First-principles data

Se6 Sn2 Zr1, 2D form by WC -> electron affinity 5.65 eV
monoclinic Ge3 Si3 V1 W2 (space group Cm), As on the Si site (As<sub>Si</sub>) (next to 2 Ge, 3 Si, 2 V and 3 W), substituted fraction x = 1/9 by GGA-PBEsol -> density of states within about 0.4 eV of the Fermi level 0.287 states/eV per atom
rhombohedral LiNbO<sub>3</sub> (space group R3c), (11-20) surface plane, 10.3 Å slab by GGA-PBEsol -> electron affinity 3.86 eV; vs experimental value: LiNbO3 (R3c): electron affinity = 1.5 eV
trigonal Te (space group P3<sub>1</sub>21), (0001) surface plane, 4.0 Å slab by PBEsol+SOC -> calculated band gap 0.00 eV; vs experimental value: bulk Te (P3221): band gap = 0.33 eV (single crystal, 10 K, absorption edge fitted with exciton theory)
ReRh, (110) film, about 10 Å thick ({100} on the underlying cubic axes) by GGA-PBE -> lattice constant a 3.811 Å, lattice constant b 3.958 Å, mean distance to the nearest neighbour 2.614 Å, height between the outermost atoms 7.513 Å
InSbTe3 (space group R3m) by LDA (remark: doubtful) -> density of states within about 0.2 eV of the Fermi level 0.189 states/eV per atom
monoclinic In2 O7 Si1 Sn1 (space group Cm), (010) surface plane, 13.3 Å slab by GGA-PBEsol -> mean distance to the nearest neighbour 1.839 Å, distance between the film's outermost nuclei 12.74 Å, shortest distance between two atoms 1.604 Å
tetragonal Ag2 Gd1 Li1 (space group P4/mmm) by WC (remark: doubtful: it includes the strain energy of another functional's geometry) -> energy of mixing from GdAg and LiAg in the Pm-3m structure 106.5 meV/atom
stishovite (SiO<sub>2</sub>) (space group P4<sub>2</sub>/mnm), (110) surface plane, 9.0 Å slab by r²SCAN -> ionization energy 8.07 eV; vs experimental value: SiO2 (amorphous): ionisation energy = 9.4 eV
monoclinic Al1 Ga3 N2 P2 (space group Cm), (010) surface plane, 7.0 Å slab by r2SCAN+D3(BJ) (remark: doubtful: it includes the strain energy of another functional's geometry) -> surface energy 1.10 J/m2
cubic Cs2 F6 Mo1 Tl1 (space group Fm-3m), (110) surface plane, 10.1 Å slab by LDA (remark: doubtful: it includes the strain energy of another functional's geometry) -> surface energy 0.37 J/m2
rhombohedral Co3 Ir1 Si4 (space group R3), Fe on the Ir site (Fe<sub>Ir</sub>), substituted fraction x = 1/4 by r²SCAN -> calculated gap between filled and empty levels 0.000 eV
cubic Cd2 O7 Ta2 (space group Fd-3m), Tl on the Cd site (Tl<sub>Cd</sub>), substituted fraction x = 1/8 by GGA-PBEsol -> substitution energy 1.01 eV
trigonal Al1 In1 N6 Y4 (space group P3m1), neutral Y monovacancy (V<sub>Y</sub>) (site 1 of 4), 36-atom simulation cell, with respect to the elemental phases by PET-OMat-S (machine-learned potential) -> defect formation energy 8.27 eV
cubic Fe1 H6 Sr2 (space group Fm-3m), (111) surface plane, 8.6 Å slab by TPSS (remark: doubtful) -> ionization energy 2.34 eV
monoclinic Al1 Ga1 In2 N4 (space group Pm) by LDA -> energy of mixing from InGaN2 and InAlN2 in the Pm structure -0.272 meV/atom
monoclinic Mo1 S4 Ta1 (space group C2/m), 2D form, 1L by LDA -> work function 6.07 eV
Ge1 S2 Se2 Sn1, 2D form by PBE+D3(BJ) -> electron affinity 5.57 eV
rock-salt BaO (space group Fm-3m), (001) surface plane, 16.8 Å slab by LAK -> electron affinity 0.90 eV; vs experimental value: BaO (Fm-3m): electron affinity = 1 eV (single crystal, approximate value, optical)
orthorhombic Mo2 Ta1 W2 (space group Fmm2), (010) surface plane, 6.8 Å slab by GGA-PBE -> density of states within about 0.2 eV of the Fermi level 1.024 states/eV per atom
tetragonal F2 Na1 Rb1 (space group P4/mmm) by HSE06@PBE -> calculated smallest direct gap 7.092 eV
Ge4 S5 Se3, 2D form by rSCAN -> calculated band gap 0.15 eV
tetradymite-type Sb<sub>2</sub>SeTe<sub>2</sub> (space group R-3m), Bi on the Te site (Bi<sub>Te</sub>), substituted fraction x = 1/14 by PBE+D3(BJ) -> lattice constant a 4.178 Å, lattice constant c 29.41 Å, mean distance from the doped site to its 3 nearest neighbours 3.014 Å, change in volume per atom -0.023 %
trigonal Cd2 I1 P1 (space group P3m1), neutral P monovacancy (V<sub>P</sub>), 36-atom simulation cell, with respect to the elemental phases by revTPSS (remark: doubtful: it includes the strain energy of another functional's geometry) -> defect formation energy 0.92 eV
monoclinic Fe4 Ni1 (space group C2/m), (100) surface plane, 5.7 Å slab by GGA-PBE -> net moment 2.34 μB/atom
rhombohedral Al1 O3 Y1 (space group R-3c), Cd on the Al site (Cd<sub>Al</sub>), substituted fraction x = 1/8 by AM05 -> net spin moment of the cell 1 μB, largest spin moment on one atom 0.102 μB
Ge3Si3N8 (space group P-6), neutral Ge interstitial, 28-atom cell, from the pure elements by GGA-PBEsol -> defect formation energy 4.98 eV
YGa2, (11-20) film, about 8 Å thick, with Si for the outermost Ga by optB88-vdW -> work function 4.29 eV
rhombohedral Al1 As2 In4 P3 (space group R3m), (11-20) surface plane, 8.4 Å slab by GGA-PBE -> mean distance to the nearest neighbour 2.518 Å, distance between the film's outermost nuclei 7.240 Å, shortest distance between two atoms 2.335 Å
hexagonal O2 Sn1 (space group P6<sub>4</sub>22) by GGA-PBE -> mean electron mass 0.36 m_e; vs experimental value: O2 Sn1 (P42/mnm): electron mass = 0.3 m_e (density-of-states)
zinc-blende GaAs (space group F-43m), (110) surface plane, 16.3 Å slab by GGA-PBEsol -> ionization energy 4.85 eV; vs experimental value: ionisation energy = 5.56 eV ((110) face)
wurtzite LiCl, (10-10) surface plane, 13.6 Å slab by r²SCAN -> ionization energy 7.83 eV